DFT results

Task: estimate the HSE12s result for YNi2In(10-10) surface [P63/mmc, No. 194] (7.5 Å film).
Answer: calculated band gap 0.00 eV

Q: What does GW (G0W0 from r2SCAN) give for normal spinel magnesium aluminate?
A: The calculated band gap is 8.45 eV.

Q: What does HSE06 give for Ti4InSiC2(11-20) surface [P-6m2, No. 187] (4.6 Å film)?
A: The calculated band gap is 0.00 eV.

Q: What does PBEsol+SOC give for half-Heusler ScPtSn(110) surface (11.2 Å film)?
A: The calculated band gap is 0.00 eV.

Task: estimate the HSE06 result for FePd2Cu [P4/mmm, No. 123].
Answer: calculated band gap 0.00 eV

Task: estimate the r2SCAN0 result for Ga3As2N [Cmc21, No. 36].
Answer: calculated band gap 2.46 eV

Q: What does r2SCAN give for GaB2P3(100) surface [Imm2, No. 44] (10.1 Å film)?
A: The calculated band gap is 0.84 eV.

Task: estimate the HSEsol+SOC result for AgBiOSe(101) surface [P4/nmm, No. 129] (11.0 Å film).
Answer: calculated band gap 0.78 eV
Experiment gives bulk AgBiOSe (P4/nmm) a band gap of 0.95 eV (powder, diffuse reflectance).

Q: What does HISS give for TiCoNi4Al4 [Cm, No. 8]?
A: The calculated band gap is 0.00 eV.

Q: What does HSE06 give for Cd3Pb2Sn3S8 [Pmm2, No. 25]?
A: The calculated band gap is 0.00 eV.

Q: What does LDA give for In3Se2S2 [P-1]?
A: The calculated band gap is 0.00 eV.

Task: estimate the HSE06 result for PtNi3Al6 [P3m1].
Answer: calculated band gap 0.00 eV

Q: What does HSE06+D3(BJ) give for In5Ga3Te4Se4 [Cm]?
A: The calculated band gap is 0.92 eV.

Task: estimate the HSE06 result for a slab cut parallel to the (110) plane of Ti3WIr2 (about 9 Å thick ({110} on the underlying cubic axes), with Ni for the outermost Ir).
Answer: calculated band gap 0.00 eV

Q: What does MN12-SX give for zinc germanium phosphide [C2, No. 5]?
A: The calculated band gap is 0.54 eV.
Experiment gives ZnGeP2 (I-42d) a band gap of 2.0 eV (single crystal, absorption edge and electroreflectance).

Task: estimate the HSE06 result for MgRuRhSi(110) surface [F-43m, No. 216] (8.4 Å film).
Answer: calculated band gap 0.00 eV

Q: What does HSE06 give for FrCdP(100) surface [P4/nmm, No. 129] (15.7 Å film)?
A: The calculated band gap is 0.72 eV.

Q: What does PBEsol give for Sc3Zn4Sn2 [P-62m, No. 189]?
A: The calculated band gap is 0.00 eV.

Q: What does HSE06 give for BaSr3La4N4Se4 [P1, No. 1]?
A: The calculated band gap is 2.33 eV.

Q: What does r2SCAN+SOC give for Sc2PtPd(110) surface [Fm-3m, No. 225] (13.8 Å film)?
A: The calculated band gap is 0.00 eV.

Task: estimate the r2SCAN+SOC result for Hf6GaBi2(10-10) surface [P-62m, No. 189] (19.7 Å film).
Answer: calculated band gap 0.00 eV

Q: What does HSE06 give for MgTaPt2(110) surface [P4/mmm, No. 123] (12.1 Å film)?
A: The calculated band gap is 0.00 eV.

Task: estimate the HSE06 result for Ta2MoGa(110) surface [P4/mmm, No. 123] (4.7 Å film).
Answer: calculated band gap 0.00 eV

Task: estimate the r2SCAN result for VMo(311) surface [Fd-3m, No. 227] (11.0 Å film).
Answer: calculated band gap 0.00 eV